Computed values

ordered Cd0.5Zn0.5Se [P3m1] | DFT-HSE06 | calculated direct gap Eg^dir: 1.65 eV; vs experiment: Cd0.5Zn0.5Se (alloy, F-43m): band gap = 2.1 eV (experimental value quoted from Adachi's 2009 compilation)
S3Sb2 [P21/m] | DFT-r2SCAN (remark: without LO-TO splitting) | highest-frequency Γ mode without LO–TO splitting: 339 cm^-1
AgI2PSr2 [P63/mmc] | DFT-HSE06 | calculated direct gap Eg^dir: 1.70 eV
PbTe [P63/mmc], temperature: 600, bands: hse06 | Boltzmann transport at a constant relaxation time (r2SCAN's bands fitted to HSE06's, with spin-orbit coupling) | Seebeck coefficient α (no doping, 600 K): -36 μV K⁻¹
AuCsSe3 [C2/c] | DFT-HSE06 | calculated energy band gap: 1.75 eV
KSb [P212121] | r2SCAN+rVV10 | total magnetic moment per atom: 0.00 μ_B/atom
NpRh3 [Pm-3m] | time-dependent LDA | TDDFT principal electron energy-loss peak position: 32.0 eV
LiN3SiW [P63mc] | DFT-r2SCAN | total magnetic moment per atom: 0.00 μ_B/atom
AuCsSi [Immm] | DFT-r2SCAN | Drude plasma frequency calculated with r2SCAN: 2.84 eV | r2SCAN square-wire resistivity ρ (w = 8 nm, T = 300 K): 22.2 micro-ohm cm | r2SCAN electron-phonon resistivity at 77 K in the Ziman approximation: 10.77 micro-ohm cm | temperature coefficient of the phonon-limited resistivity at 300 K: 0.351 % per K | electron transport lifetime τtr at 300 K (Drude model, r2SCAN): 11.8 fs | r2SCAN electrical resistivity anisotropy ratio (max/min): 352.85
N2SeTh2 [P-3m1] | DFT-HSE06 | formation energy per atom: -2.10 eV atom⁻¹
ordered K0.25Na0.75H [Pm-3m] | rev-vdW-DF2 | total magnetic moment per atom: 0.00 μ_B/atom
N4O9 [Amm2] | r2SCAN+D4 | formation energy per atom: -0.13 eV atom⁻¹
KNbO6W [Ima2] | DFT-HSE06 | calculated energy band gap: 4.72 eV
Co5LaP3 [Cmcm] | DFT-r2SCAN | density: 7.42 g/cc | energy relative to competing phases: -5 meV atom⁻¹ | cohesive energy (E_coh): 4.91 eV atom⁻¹ | N(EF): 0.43 per eV per atom; vs experiment: density = 7.22 g/cm³ (X-ray density, X-ray diffraction)
Ba4Rh6Sb6Sr [Im-3m] | a learned potential, quasi-harmonic to first order, on a structure that the potential relaxed and DFT didn't | MLIP-predicted c-axis CTE at 300 K: 11.4 ppm/K
CaS4Sc2 [P21/m] | DFT-r2SCAN | formation energy per atom: -2.23 eV atom⁻¹